Q: What does optPBE-vdW give for Nb3Ge5As in C2, No. 5?
A: The formation energy is -0.3 eV per atom.

Experimentally, unstrained Sr2TiO4 (I4/mmm) has a highest zone-centre phonon of 578 cm⁻¹ (powder, Raman).
Task: estimate the DFT-r2SCAN result for layered perovskite strontium orthotitanate (biaxial ε∥ = +0.5%, (110) plane) (remark: without LO-TO splitting).
Answer: highest zone-center phonon frequency 554 cm⁻¹

Task: estimate the DFT-HSE06 result for Ti3ZrMg2O10 in Cm, No. 8.
Answer: calculated band gap 4.7 eV

Q: What does MACE-MPA-0 (machine-learned potential) give for Ti2VSn in Ama2?
A: The volume is 17 Å³ per atom.

Task: estimate the PET-MAD-S 1.6 (machine-learned potential) result for PdFrH in Cmcm, No. 63.
Answer: lowest optical phonon at the zone centre (negative if imaginary) 31.85 cm⁻¹

Q: What does DFT-r2SCAN give for SnSc2GeO7 in Cm, No. 8?
A: The highest zone-centre vibration of the computed cell is 969.4 cm⁻¹.

Q: What does vdW-DF3-opt2 give for PdZn2 in P-3m1?
A: The density of states within about 0.2 eV of the Fermi level is 0.340 states/eV per atom and the mean Fermi velocity is 8.743 10⁵ m/s.

Q: What does HSE12 give for AlTlZnSeTe3 in P1, No. 1?
A: The bulk modulus is 31 GPa.